DFT results

N12 gives SC16 GaAs [Pa-3] a calculated band gap of 0.00 eV. As measured, GaAs (zincblende, F-43m) has a band gap of 1.42 eV (300 K, spectroscopic ellipsometry). HSE predicts that AsCu<sub>2</sub>PSc<sub>4</sub>Se<sub>4</sub> [C222] has a calculated band gap of 1.45 eV. LDA predicts that As<sub>4</sub>GeS<sub>8</sub> [F-43m] (at 1.5 GPa) has a calculated band gap of 0.52 eV. sX-LDA gives Mo<sub>3</sub>S<sub>5</sub>Se [R3] (on the lattice of Sn3S5Se) a calculated band gap of 0.87 eV. LAK gives Al<sub>3</sub>TaTi<sub>2</sub> [Cmmm] a calculated band gap of 0.00 eV. HSE predicts that AgBiNi<sub>3</sub>Pd<sub>3</sub> [Amm2] (spins ferromagnetic) has a calculated band gap of 0.00 eV. SOGGA predicts that NbW3S4Te4 [Pm] has a calculated band gap of 0.00 eV. LDA gives pyrite-type PbO2 [Pa-3] (+3% uniaxial strain along [111]) a calculated band gap of 0.00 eV. Experiment gives unstrained PbO2 (β, P42/mnm) an optical gap of 1.7 eV.